Compound & Symmetry & Case & observed & Method & Remark & Result \\
\hline
ordered MnSb$_{0.2}$As$_{0.8}$ & Immm, no. 71 & - & - & AM05 & - & N(E) within ~0.2 eV of E$_F$ 0.484 states/eV per atom; spin polarisation of the electronic states near the Fermi level 16.38 %; largest atomic spin magnetic moment 3.714 Bohr magnetons \\
PdAlSn & F-43m, no. 216 & - & - & r2SCAN meta-GGA & - & N(E) within ~0.2 eV of E$_F$ 0.305 states/eV per atom; Fermi-surface average of v$_F$ 11.05 10⁵ m/s \\
Li$_2$HgCl$_3$I & P1, no. 1 & - & - & DFT (PBEsol) & - & min. optical phonon freq. at Γ (imag. as negative) 31.41 cm^-1; orientationally averaged electronic relative permittivity ε$_r$,∞ 3.415; mean long-wavelength refractive index 1.848 \\
NbNi$_2$ & Cmcm, no. 63 & ε$_{biax}$ = +1.6% in the (001) plane & - & LAK & - & N(E) within ~0.2 eV of E$_F$ 0.596 states/eV per atom \\
AgFeO2 & I-42d & - & AgFeO2 (3R delafossite, R-3m): highest zone-centre phonon = 645 cm⁻¹ (single crystal, 300 K, Raman spectroscopy) & r2SCAN meta-GGA & without LO-TO splitting & highest phonon wavenumber at q = 0 (without LO–TO splitting) 679 cm^-1 \\
Ga$_4$BP$_4$Sb & R3m, no. 160 & at 12 gigapascals & - & HSE12s & - & N(E) within ~0.2 eV of E$_F$ 0.090 states/eV per atom \\
Mg5S3SeTe & Imm2 & at 2 GPa & - & r2SCAN meta-GGA & - & average volume per atom 24.5 Å^3/atom \\
ordered Sc$_{0.5}$Al$_{0.5}$N & Pmmn, no. 59 & - & - & HSE06 hybrid DFT & - & calculated minimum vertical band gap 2.041 eV \\
NaAgCaPbCl$_6$ & R3, no. 146 & - & - & r²SCAN+rVV10 & - & average volume per atom 26.6 Å^3/atom \\
MgYPd$_2$ & Fm-3m, no. 225 & in the MgYAu$_2$ lattice & - & SCAN+rVV10 & - & calculated VBM–CBM gap 0.00 eV \\
magnesium fluorozirconate & R-3, no. 148 & - & - & r2SCAN meta-GGA & - & average volume per atom 15.8 Å^3/atom \\
barium hexafluoronickelate(IV) & R-3m, no. 166 & - & - & HSE06 hybrid DFT & - & calculated minimum vertical band gap 4.211 eV \\